Simulation summary

In the lab, unstrained PbO (tetragonal, P4/nmm) shows a band gap of 1.9 eV (indirect).
Q: What does PBEsol give for PbO (Imm2) (+1.6% biaxial strain in the (001) plane)?
A: The theoretical bandgap is 1.01 eV.

Measurements on NaNbO3 (Pbcm) find an optical gap of 3.5 eV (at an unstated temperature, by electron energy-loss spectroscopy, on a polycrystal).
Task: estimate the HSE06 result for ilmenite-type sodium niobium oxide.
Answer: theoretical bandgap 5.75 eV

Task: estimate the PET-OMat-S (machine-learned potential) result for orthorhombic AgPdSn (Amm2).
Answer: Γ-point frequency of the computational cell's topmost phonon branch 183.2 cm^-1

Q: What does r²SCAN+rVV10 give for rhombohedral CdPbBr6 (R-3)?
A: The hole conductivity effective mass (directional harmonic mean) is 0.584 mₑ.